compound, symmetry, case, experiment, method, remark, result
tetragonal Al2CuNi, "P4/mmm, #123", "gallium-on-aluminum substitution (Ga_Al), 6.25% Ga", -, PBE, -, lattice parameter a 2.924 angstrom; lattice parameter c 5.942 angstrom; average of the 14 shortest interatomic distances from the doping site 2.726 angstrom; relative variation of the volume per atom 0.140 %
Au, -, "(001)-cut slab, about 12 Å thick", -, PBE, -, lattice parameter a 3.320 angstrom; average nearest-neighbor distance 2.829 angstrom; z_max − z_min of the atomic positions 9.656 angstrom
cubic ZnNaH3, "Pm-3m, #221", -, -, PBEsol, -, lattice parameter a 3.635 angstrom
hexagonal Nb2TaN3, "P-6m2, #187", "oxygen-on-nitrogen substitution (O_N) (next to 6 Nb), 3.7% O", -, r2SCAN, -, lattice parameter a 2.946 angstrom; lattice parameter c 8.649 angstrom; average of the 6 shortest interatomic distances from the doping site 2.251 angstrom; relative variation of the volume per atom 0.046 %
monoclinic Al6In, "C2/m, #12", -, -, PBEsol, -, "lattice parameter a 9.475 angstrom; b-axis length 2.925 angstrom; lattice parameter c 8.936 angstrom; density 3.723 g cm⁻³; average nearest-neighbor distance 2.847 angstrom; ∠(a, c) of the conventional cell 94.68 deg"
fcc Co, -, "substitutional platinum dopant (Pt_Co), 1 in 27", -, PBEsol, -, lattice parameter a 3.488 angstrom; average of the 12 shortest interatomic distances from the doping site 2.515 angstrom; relative variation of the volume per atom 2.027 %
schiavinatoite (BNbO4), -, -, "a = 6.214, c = 5.476 Å (zircon type)", PBE, -, lattice parameter a 6.283 angstrom; lattice parameter c 5.510 angstrom
tetragonal BiNiLu, "I-4m2, #119", "silicon-on-bismuth substitution (Si_Bi), under -1% of biaxial strain in the (001) plane, 1 in 8", -, PBEsol, -, lattice parameter a 4.413 angstrom; lattice parameter c 6.285 angstrom; average of the 4 shortest interatomic distances from the doping site 2.595 angstrom; relative variation of the volume per atom -0.971 %
orthorhombic Sn2Li7, "Cmmm, #65", -, "a = 9.8, b = 13.8, c = 4.75 Å (diffraction, on the paper's own axes)", PBEsol, -, lattice parameter a 9.726 angstrom; b-axis length 13.69 angstrom; lattice parameter c 4.661 angstrom
6H-SiC, "P6_3mc, #186", "vanadium-on-silicon substitution (site 2 of 3), 1 in 24", -, PBE, -, lattice parameter a 3.101 angstrom; lattice parameter c 15.23 angstrom; average of the 4 shortest interatomic distances from the doping site 1.965 angstrom; relative variation of the volume per atom 0.707 %
monoclinic CuAl2, "P2/m, #10", "zinc-on-aluminum substitution (Zn_Al) (next to 8 Al and 4 Cu), 1 in 24", -, PBEsol, -, lattice parameter a 4.688 angstrom; b-axis length 2.755 angstrom; lattice parameter c 6.575 angstrom; average of the 12 shortest interatomic distances from the doping site 2.701 angstrom; relative variation of the volume per atom -0.402 %
monoclinic InCuO2, "C2/m, #12", "cadmium-on-copper substitution (Cd_Cu), under +0.75% of biaxial strain in the (11-20) plane, 1 in 9", -, PBEsol, -, lattice parameter a 5.774 angstrom; b-axis length 3.316 angstrom; lattice parameter c 6.107 angstrom; average of the 2 shortest interatomic distances from the doping site 2.106 angstrom; relative variation of the volume per atom 0.998 %
rhombohedral Sn2GeSi, "R3m, #160", "antimony-on-tin substitution (Sb_Sn) (next to 1 Si and 3 Sn), 1 in 14", -, PBE, -, lattice parameter a 4.328 angstrom; lattice parameter c 21.63 angstrom; average of the 4 shortest interatomic distances from the doping site 2.776 angstrom; relative variation of the volume per atom 0.340 %
GaAlP2, R3m, -, -, PBEsol, -, lattice parameter a 3.857 angstrom; lattice parameter c 18.90 angstrom; density 3.246 g cm⁻³; average nearest-neighbor distance 2.361 angstrom; minimum interatomic distance 2.360 angstrom
cubic TiSiO4, "F-43m, #216", -, -, PBEsol, -, lattice parameter a 7.902 angstrom
Fe2Ni3, R-3m, -, -, PBE, -, lattice parameter a 2.509 angstrom; lattice parameter c 30.99 angstrom
ZrO2, Ccce, "F substituting for O, under +1.5% of biaxial strain in the (110) plane, 25% F", -, PBE, -, lattice parameter a 5.200 angstrom; b-axis length 5.224 angstrom; lattice parameter c 5.363 angstrom; average of the 2 shortest interatomic distances from the doping site 2.249 angstrom; relative variation of the volume per atom 1.141 %
MoGeSi, I4mm, "As substituting for Ge, 1 in 9", -, PBE, -, lattice parameter a 3.278 angstrom; lattice parameter c 8.102 angstrom; average of the 10 shortest interatomic distances from the doping site 2.698 angstrom; relative variation of the volume per atom 0.280 %
rutile IrO2, -, "gallium-on-iridium substitution (Ga_Ir), under +0.75% of biaxial strain in the (001) plane, 12.5% Ga", -, PBEsol, -, lattice parameter a 4.518 angstrom; lattice parameter c 3.130 angstrom; average of the 6 shortest interatomic distances from the doping site 1.977 angstrom; relative variation of the volume per atom -0.596 %
AuCu2Sn, Ama2, -, -, PBE, -, lattice parameter a 4.443 angstrom; b-axis length 10.51 angstrom; lattice parameter c 5.703 angstrom; density 11.04 g cm⁻³; average nearest-neighbor distance 2.658 angstrom; minimum interatomic distance 2.601 angstrom
sillimanite (Al2SiO5), "Pnma, #62", "cadmium-on-aluminum substitution (Cd_Al) (6-fold site), 1 in 8", -, r2SCAN, -, lattice parameter a 7.835 angstrom; b-axis length 5.867 angstrom; lattice parameter c 7.604 angstrom; average of the 6 shortest interatomic distances from the doping site 2.167 angstrom; relative variation of the volume per atom 5.355 %
VB, -, "(001)-cut slab, about 9 Å thick", -, PBE, -, lattice parameter a 3.054 angstrom; b-axis length 8.050 angstrom; average nearest-neighbor distance 1.977 angstrom; z_max − z_min of the atomic positions 7.320 angstrom
trigonal S, "P3_221, #154", "substitutional selenium dopant (Se_S), 1 in 27", -, PBE, doubtful, lattice parameter a 5.087 angstrom; relative variation of the volume per atom 0.752 %
monoclinic MnBa2O3, "C2/c, #15", -, -, PBE, not the ground state, lattice parameter a 5.948 angstrom; b-axis length 11.57 angstrom; lattice parameter c 12.70 angstrom